Simulation summary

At the PBEsol level, In4P2BiSb in P3m1 shows a modulus of rigidity (Hill average) of 21.33 GPa, an isotropic Young's modulus in the Voigt–Reuss–Hill (VRH) scheme of 55.82 GPa, a second-order elastic constant C11 of 80.24 GPa, a second-order elastic constant C12 of 35.85 GPa, a second-order elastic constant C13 of 27.03 GPa and a second-order elastic constant C33 of 96.60 GPa.
At the PBEsol level, AlGaN4Sc2 in P2/m, monoclinic (remark: doubtful) shows an average electronic part of the relative permittivity of 8.438 and a n_∞ (orientational average) of 2.905.
According to DD-RSH-CAM, BaTe in Pm-3m (-1.5% biaxial strain in the (001) plane) has a calculated minimum direct band gap of 1.648 eV.
According to HSE12, KLiSbTl in R3m, rhombohedral has a calculated minimum direct band gap of 1.451 eV.
At the r²SCAN level, MgSc2Ru in P4/mmm (remark: without LO-TO splitting) shows a highest optical phonon frequency at Γ of 287 cm-1.
At the PET-OMat-S (machine-learned potential) level, Au3Ca4CuGa2 in Cm, monoclinic shows an atomic volume of 23.1 Å³ per atom.
According to r2SCAN+D3(BJ)-ATM, CsIrS2 in P-3m1 has a formation energy from the elements of -0.88 eV per atom.
According to TASK, monoclinic O4WZn (+2.4% [001] uniaxial strain, lateral dimensions fixed) has a calculated VBM–CBM gap of 3.75 eV.
According to PBEsol, Cs2PbS3SeTh in Pm, monoclinic has a static relative permittivity of 17.9.
According to PET-OMAD-S (machine-learned potential), MgSSe7Zn7 in P3m1, trigonal has a second-order elastic constant C44 of 21.00 GPa, a polycrystalline Poisson's ratio ν (Hill average) of 0.316, a longitudinal wave speed c_L in a polycrystal of 4.431 km s⁻¹, a transverse elastic wave velocity in the polycrystal of 2.299 km s⁻¹ and an elastic-constant Debye temperature T_D of 271.7 K.
When AuLaO3 (Pbcm) is measured, the volume is 15.02 Å³/atom (diffraction). According to SevenNet-l3i5+D3(BJ) (machine-learned potential), AuLaO3 in P21/m, monoclinic has an atomic volume of 15.8 Å³ per atom.
At the PET-MAD-S 1.6 (machine-learned potential) level, F6InNaRb2 in I4/m, tetragonal (remark: doubtful) shows a modulus of rigidity (Hill average) of 23.68 GPa, an isotropic Young's modulus in the Voigt–Reuss–Hill (VRH) scheme of 60.18 GPa, a second-order elastic constant C11 of 74.15 GPa, a second-order elastic constant C12 of 33.33 GPa, a second-order elastic constant C13 of 23.86 GPa and a second-order elastic constant C33 of 83.28 GPa.
According to PBEsol+SOC, Al2Fe3Ga in P4/mmm, tetragonal (remark: doubtful) has a net spin moment of 0.09 μB per atom.
According to PET-OMat-S (machine-learned potential), Ba2Ni3Ga in Pmm2 has an atomic volume of 23.8 Å³ per atom.
At the PBEsol+D3 level, Ag3FO4S in P-43m, cubic shows a hole effective mass (harmonic mean over directions) of 1.346 m_0.
At the PBEsol level, Ge2PtSiSr in I4mm, tetragonal shows a bulk elastic modulus of 96 GPa.
According to r²SCAN, CdGeSe4Zn in I-4, tetragonal (uniaxially strained by +1.2% along [100]) has a static relative permittivity of 10.3.
According to PET-OMAD-S+D3(BJ) (machine-learned potential), Cs2Se4SrZn2 in C2/m, monoclinic has a bulk elastic modulus of 30 GPa.
According to rVV10, Cl4OOsTl in C2/m, monoclinic has a lowest optical phonon frequency at Γ (imaginary shown as negative) of 40.26 cm-1.
At the PBEsol level, GePRu2Sc in I4mm, tetragonal (same cell size and shape as LaRu2GeP) shows a DOS within ~0.2 eV of E_F of 0.427 states/eV per atom.
According to DD-RSH-CAM, Al2GaN6Sc3 in P-3m1, trigonal has a calculated minimum direct band gap of 3.627 eV.
At the HSE06 level, TaRu5Al4 in P4/mmm shows a lowest optical phonon frequency at Γ (imaginary shown as negative) of 69.67 cm-1.
At the HSE06 level, As2Ga5P2Sb in R3m, rhombohedral (biaxial ε_∥ = -0.5%, (10-10) plane) shows a calculated VBM–CBM gap of 0.50 eV.
Measurements on unstrained MgSe (zinc blende, F-43m) find a band gap of 4.05 eV (300 K). According to PBE0-1/3, NaCl-type MgSe (-2.25% [111] uniaxial strain, lateral dimensions fixed) has a calculated VBM–CBM gap of 3.81 eV.